First-principles data

Rh5CuAl6 (Cmmm) was studied in HSE06 hybrid DFT, where its calculated band-gap energy equals 0.0 eV.
trigonal HgMg$_2$S$_3$ (P3m1) (lattice fixed to that of PbMg$_2$S$_3$) was studied in PBE0, where its calculated band-gap energy equals 2.3 eV.
Within HSE06 hybrid DFT, monoclinic In$_2$Ga$_3$P$_4$As (Cm) (uniaxial strain ∥ [100]: +2%) is found to have a calculated band-gap energy of 1.5 eV.
tetragonal Ti$_2$VPtN (P4/mmm) ((110)-plane biaxial strain: -0.5%) was studied in OFR2, where its calculated band-gap energy equals 0.0 eV.
Within CAM-B3LYP, trigonal Ga$_6$Al$_2$Se$_5$S$_3$ (P3m1) (at p = 2 GPa) is found to have a calculated band-gap energy of 4.3 eV.
Within PBEsol+D3(BJ), triclinic C$_{14}$H$_{16}$N$_2$O$_6$ (P$\bar{1}$) (at p = 8 GPa) is found to have a calculated band-gap energy of 1.4 eV.
Within HSE06@PBE, hexagonal Zn$_4$InAlO$_7$ (P6$_3$/mmc) (uniaxial strain ∥ [1$\bar{1}$00]: -2.4%) is found to have a calculated band-gap energy of 3.0 eV.
Within M06-SX, Cd2ScPd3 (P4/mmm) (on the lattice of Mg2ScPd3) is found to have a calculated band-gap energy of 0.0 eV.
Within DFT (PBEsol), tetragonal MgCuZn$_2$Se$_4$ (I$\bar{4}$2m) (uniaxial strain ∥ [100]: -2%) is found to have a calculated band-gap energy of 0.0 eV.
LiICl2 (P63/mmc) (at 1 GPa) was studied in N12-SX, where its calculated band-gap energy equals 2.0 eV.
When unstrained ScGe2 (Cmcm) is measured, the band gap is 0 eV (a metal, no gap). ScGe2 (Cmcm) (+2.25% shear strain between [100] and [001]) was studied in HISS, where its calculated band-gap energy equals 0.0 eV.
monoclinic CuNb$_{13}$O$_{33}$ (C2/m) was studied in DFT (PBEsol), where its calculated band-gap energy equals 0.9 eV.
Within GW (G0W0@r²SCAN), triclinic Cs$_2$NaLi$_2$Br$_5$ (P1) (uniaxial strain ∥ [100]: -1.5%) is found to have a calculated band-gap energy of 6.8 eV.
Within PBEsol+DMFT, tetragonal Ti$_4$IrCo (P4/mmm) is found to have a calculated band-gap energy of 0.0 eV.
RhAg7 (Fm-3m) was studied in r2SCAN meta-GGA, where its calculated band-gap energy equals 0.0 eV.
Within v2-sregTM, trigonal MgCu$_5$S$_3$Te$_3$ (P3m1) is found to have a calculated band-gap energy of 0.0 eV.
Within r2SCAN meta-GGA, Pb4Sn3S7 (Imm2) (-3% uniaxial strain along [100]) is found to have a calculated band-gap energy of 0.0 eV.
Hf2NiSi2 (C2/m) (-2.4% biaxial strain in the (001) plane) was studied in DFT-LDA, where its calculated band-gap energy equals 0.0 eV.
Within vdW-DF-cx, monoclinic Ta$_2$MoWSi$_2$C$_6$ (Cm) ((001)-plane biaxial strain: +1.2%) is found to have a calculated band-gap energy of 0.0 eV.
NbCdI4 (C2/m) (+1.5% shear strain between [001] and [010]) was studied in HLE17, where its calculated band-gap energy equals 0.0 eV.
monoclinic dipotassium pentaselenide (C2/m) (at p = 1 GPa) was studied in WC, where its calculated band-gap energy equals 0.7 eV.
Within HSE06 hybrid DFT, orthorhombic Mo$_2$Co$_5$Ru (Amm2) is found to have a calculated band-gap energy of 0.0 eV.
trigonal CaMnZnF$_6$ (P312) was studied in DFT (PBEsol), where its calculated band-gap energy equals 1.9 eV.
Experiment gives CdO (rocksalt, Fm-3m) a band gap of 0.84 eV (300 K, indirect). Within MVS, cubic cadmium monoxide (F$\bar{4}$3m) is found to have a calculated band-gap energy of 0.3 eV.